Calculated properties

LDA run on orthorhombic Ge2Si2C in No. 44, substitutional B on the Si site (B_Si) (site 1 of 4), 1 of 20 replaced (remark: doubtful: it includes the strain energy of another functional's geometry) finished: substitutional energy = -0.58 eV
r²SCAN run on V3Cr3Ge2 in R32 finished: formation energy from the elements = -0.21 eV per atom
PET-OMAD-S (machine-learned potential) run on rhombohedral HgBiAs in No. 160 finished: Hill-averaged shear modulus G_H = 9.81 GPa, modulus of elasticity (Hill average) = 26.01 GPa, elastic stiffness c11 = 41.92 GPa, elastic stiffness c12 = 23.88 GPa, elastic stiffness c13 = 16.61 GPa, elastic stiffness c33 = 31.64 GPa
r²SCAN+SOC run on tetragonal Sr2MgPt4Ga3 in No. 115, neutral Pt antisite on the Mg site (Pt_Mg), periodic cell with 40 atoms finished: density of electronic states g(E) within roughly 0.4 eV on either side of the Fermi level = 0.415 states/eV per atom
PBEsol run on monoclinic K3LiIrO4 in No. 15, neutral Li monovacancy (V_Li), 36-atom cell, chemical potentials of the pure elements finished: E_f = 2.81 eV
PET-MAD-S 1.6 (machine-learned potential) run on monoclinic silicon in No. 12 finished: average volume per atom = 21.7 Å³/atom [observed: Si (Fd-3m): volume 20.02 Å³/atom (298 K, diffraction)]
PET-OMat-S (machine-learned potential) run on In3AlP3As in Pmm2, neutral As vacancy, 32-atom cell, from the pure elements finished: E_f = 1.93 eV
r²SCAN run on tetragonal InGa2AlSb4 in No. 111, neutral In monovacancy (V_In), periodic cell with 32 atoms finished: average outward displacement of the defect's nearest neighbors = -0.342 Å, max. displacement of host atoms = 0.363 Å
TASK run on tetragonal CdZn2SeTe2 in No. 119 finished: conduction-band effective mass = 0.14 m_e
PET-OMat-S (machine-learned potential) run on trigonal Hf3Zr2Se6Te4 in No. 156, substitutional Ta on the Zr site (Ta_Zr) (site 1 of 2), 1 of 6 replaced (remark: doubtful: it includes the strain energy of another functional's geometry) finished: substitutional energy = 1.83 eV
PBEsol run on rhombohedral Sc4Ir2PdZn in No. 166, neutral Zn monovacancy (V_Zn), periodic cell with 32 atoms finished: density of electronic states g(E) within roughly 0.4 eV on either side of the Fermi level = 0.565 states/eV per atom
PET-OMat-S (machine-learned potential) run on monoclinic KMgAgS2 in No. 13, neutral S antisite on the Ag site (S_Ag), 40-atom cell, chemical potentials of the pure elements finished: E_f = 1.09 eV